First-principles data

| Crystal | Symmetry | Case | experimental value | Theory | Remark | Result |
|---|---|---|---|---|---|---|
| cesium barium chloride (Cs6BaCl8) | Fm-3m, #225 | - | - | r2SCAN meta-GGA | - | D_calc 2.96 g/cm³; signed distance to the hull of all other phases (positive above) 21 meV atom⁻¹; energy of cohesion 3.47 eV/atom |
| ruthenium aluminum oxide (Ru34AlO2) | P3m1, #156 | - | - | r2SCAN meta-GGA | - | calculated band gap Eg 0.00 eV |
| Co2HMnO6 | P1, #1 | - | - | r2SCAN meta-GGA | the magnetic order is undecided | net spin moment 0.20 μ_B/atom |
| SrLaCrRuO6 | P21 | - | - | r2SCAN meta-GGA | - | formation energy -2.61 eV/atom |
| T2-Al2C2Mg | P-3m1, #164 | (0001) surface | - | r²SCAN+rVV10 | - | valence band maximum below the vacuum level 4.05 eV |
| BiCuS2 | Pnma | - | formation enthalpy = -138.2 kJ/mol (298 K, EMF) | r²SCANh | - | formation energy -0.38 eV/atom |
| Co6InN3 | P4mm | - | - | r2SCAN meta-GGA | the magnetic order is undecided | largest atom-resolved magnetic moment 2.08 μ_B; saturation magnetisation μ_0M_s 0.76 T; abs(P(EF)) 53 %; energy by which FM order is favored over the best competing order 0.0 meV per magnetic atom |
| copper vanadium oxide (Cu2V2O7) | Fdd2, #43 | - | ordered moment = 0.93 μB (for Cu, neutron diffraction) | r²SCANh | - | largest atom-resolved magnetic moment 0.72 μ_B; saturation magnetisation μ_0M_s 0.00 T; energy by which FM order is favored over the best competing order -3 meV per magnetic atom |